First-principles data

PET-OMat-S (machine-learned potential) gives NiAs-type NiS a mean atomic volume of 13.3 Å3/atom. When it is measured, the volume is 13.60 Å³/atom (diffraction).
DFT-LDA gives ZrCaO3 [R3c] a mean atomic volume of 12.7 Å3/atom. Experimentally, ZrCaO3 (Pm-3m) has a volume of 12.99 Å³/atom (diffraction).
AM05 predicts that NiAs-type MgTe [P6_3/mmc] (under biaxial strain of +3% in the (11-20) plane) has a mean atomic volume of 26.9 Å3/atom. Experiment gives unstrained MgTe (P63mc) a volume of 33.00 Å³/atom (diffraction).
SCAN+rVV10 predicts that SnSeS [P2/m] has a mean atomic volume of 25.2 Å3/atom.
r2SCAN meta-GGA predicts that Ga3YCa2 [P4/mmm] has a mean atomic volume of 23.7 Å3/atom.
r2SCAN+D3(BJ)-ATM predicts that Sn3Si5GeC3 [Cm] (under biaxial strain of +3% in the (001) plane) has a mean atomic volume of 19.0 Å3/atom.
vdW-DF-cx predicts that GaIr2Hf [I4/mmm] (under biaxial strain of -2.4% in the (001) plane) has a mean atomic volume of 15.3 Å3/atom.
rMS-RPBEl gives Mg3BN3 [P4/mmm] (under biaxial strain of -1.5% in the (001) plane) a mean atomic volume of 10.7 Å3/atom. Experiment gives unstrained Mg3BN3 (P63/mmc) a volume of 12.46 Å³/atom (diffraction).
HSEsol gives NiCr4 [Fmmm] a mean atomic volume of 10.7 Å3/atom.
DFT (PBEsol) gives GaLaOTe2 [Pca2_1] a mean atomic volume of 24.4 Å3/atom.
DFT (PBEsol) predicts that gamma′-AlNi3 (uniaxially strained by +1% along [001]) has a mean atomic volume of 10.9 Å3/atom.
r2SCAN+SOC predicts that Nb6C2ON3 [Cm] (-2.4% biaxial strain in the (001) plane) has a mean atomic volume of 11.4 Å3/atom.
DFT-LDA gives SrHg3F8 [Pm-3m] a mean atomic volume of 13.9 Å3/atom.
HSEsol gives CuCo3W2 [R-3m] (remark: doubtful: the cells may be in different spin or electronic states, so their differences needn't come from the stated change) a mean atomic volume of 12.3 Å3/atom.
r2SCAN meta-GGA predicts that MgNaCsSe2 [I-4m2] has a mean atomic volume of 30.6 Å3/atom.
HSE06 hybrid DFT gives VAlO4 [F-43m] (under biaxial strain of +1% in the (001) plane) a mean atomic volume of 20.8 Å3/atom.
DFT-LDA predicts that rocksalt SrO [Fm-3m] (under biaxial strain of +1.6% in the (001) plane) has a mean atomic volume of 16.6 Å3/atom. When unstrained SrO (Fm-3m) is measured, the volume is 17.01 Å³/atom (diffraction).
DFT (PBEsol) predicts that Zn3SiAl [P63mc] has a mean atomic volume of 14.8 Å3/atom.
DFT-LDA predicts that SbSeBr [P3m1] has a mean atomic volume of 27.8 Å3/atom.
PET-OMat-S (machine-learned potential) gives Zn4InGaO7 [P63/mmc] (+3% uniaxial strain along [1-100]) a mean atomic volume of 12.4 Å3/atom.
MACE-MPA-0 (machine-learned potential) gives LiSr2Si [Amm2] (remark: doubtful: it relaxed to a cell whose proportions differ from the given one's by over 8%) a mean atomic volume of 31.7 Å3/atom.
PET-OMat-S (machine-learned potential) predicts that CaAg2SnSe4 [I-4] has a mean atomic volume of 30.4 Å3/atom.
r2SCAN meta-GGA gives Be2ZnSe3 [Cc] (+2.4% biaxial strain in the (001) plane) a mean atomic volume of 19.6 Å3/atom.
HISS predicts that SnZn2AuCa [I4mm] has a mean atomic volume of 21.7 Å3/atom.